Computed values

Ba3O2S (space group I4/mmm) by DFT-PBEsol (remark: without LO-TO splitting) -> highest zone-center phonon frequency 283 cm⁻¹
tetragonal As1 In2 P1 (space group No. 115), +2.25% equibiaxial strain in (001) by DFT-PBEsol (remark: without LO-TO splitting) -> highest zone-center phonon frequency 291 cm⁻¹
LaBi (space group Fm-3m) by PET-MAD-S 1.6 (machine-learned potential) (remark: without LO-TO splitting) -> highest zone-center phonon frequency 91 cm⁻¹
rhombohedral Ge1 Ru4 Si3 (space group No. 146) by MACE-MPA-0 (machine-learned potential) (remark: without LO-TO splitting) -> highest zone-center phonon frequency 416 cm⁻¹
PbGe7 (space group P3m1) by PET-OMAD-S (machine-learned potential) (remark: without LO-TO splitting) -> highest zone-center phonon frequency 267 cm⁻¹
α-quartz SiO2 (space group P3221), +0.8% biaxial strain in the (0001) plane by DFT-PBE (remark: without LO-TO splitting) -> highest zone-center phonon frequency 1139 cm⁻¹ [lab value: unstrained SiO2 (P3221): highest zone-centre phonon 1157 cm⁻¹ (1.5 K, infrared reflectivity fit)]
cubic zirconium oxide (space group No. 225), under 8 GPa pressure by DFT (LDA) (remark: without LO-TO splitting) -> highest zone-center phonon frequency 613 cm⁻¹ [lab value: ZrO2 (monoclinic, P21/c) at ambient pressure: highest zone-centre phonon 757 cm⁻¹ (highest Raman-active mode, Raman spectroscopy)]
zinc-blende cadmium telluride (space group No. 216), uniaxial [001] strain of +1.6% by Stillinger-Weber (force field) (remark: without LO-TO splitting) -> highest zone-center phonon frequency 169 cm⁻¹ [lab value: unstrained CdTe (F-43m): highest zone-centre phonon 141 cm⁻¹ (Raman scattering)]